## ordered Ta$_{1.5}$Nb$_{0.5}$Te in Pmma
r2SCAN+rVV10 results
volumetric mass density: 11.45 g/cc
energy above the lowest-energy combination of other phases: 8 meV per atom
cohesive energy of the solid: 6.43 eV per atom
density of states at the Fermi level: 0.80 per eV per atom

## TlMgCl$_{3}$ in Pnma
HSE06 results
theoretical band gap E$_{g}$: 3.7 eV

## K4Cu3Cl8 in I4/mmm
r2SCAN+rVV10 results
volumetric mass density: 2.65 g/cc
energy above the lowest-energy combination of other phases: 16 meV per atom
cohesive energy of the solid: 3.32 eV per atom

## GdCrIr$_{4}$ in Cmmm
r²SCAN results
largest site-resolved magnetic moment: 7.04 μ_B
magnetization: 0.40 T
abs(P(E$_{F}$)): 2 %
energy gain of the FM state over the most stable alternative spin configuration: -53 meV per magnetic atom

## KCu$_{6}$As$_{3}$ in Cm
PBEsol, at 300 K with vibrations results
atomic volume at 300 K with phonon contributions (PBEsol): 18.83 A^3/atom

## CeBr$_{3}$ in P6$_{3}$/m
r2SCAN+U results
remark: the magnetic order is undecided
magnetic moment: 0.2 μB per atom

## Hg$_{2}$CdO$_{2}$(SeO$_{4}$) in P$\bar{1}$
HSE06 results
theoretical lowest direct bandgap: 2.74 eV

## ScPtAs in F$\bar{4}$3m
a learned potential results
ΔE from this crystal to the lowest-energy alternative found by structure search (both optimized with a machine-learned interatomic potential): 15 meV per atom

## NbTeSe in C2/m
r2SCAN+D4 results
exfoliation energy (E$_{exf}$): 20.0 meV/Å²

## Ni$_{3}$PtN in Pm$\bar{3}$m
r²SCAN results
incompressibility: 239 GPa

## Rb2AgRhI6 in Fm-3m
r2SCAN+rVV10 results
magnetic moment: 0.0 μB per atom

## RbInSn2Se6 in P1
r²SCAN results
mean atomic volume: 33 A^3/atom

## BiPd2O4 in P-1
r²SCAN results
mean atomic volume: 13 A^3/atom

## Ni$_{4}$Sn$_{7}$As$_{6}$ in R$\bar{3}$
r²SCAN results
volumetric mass density: 7.41 g/cc
energy above the lowest-energy combination of other phases: 71 meV per atom
cohesive energy of the solid: 3.56 eV per atom
density of states at the Fermi level: 0.30 per eV per atom

## Ag2PO3 in P-31m
r2SCAN+rVV10 results
mean atomic volume: 13 A^3/atom

## GdLu$_{3}$S$_{6}$ in P2$_{1}$/m
r2SCAN+rVV10 results
mean atomic volume: 22 A^3/atom
measured: volume = 22.55 Å³/atom (diffraction)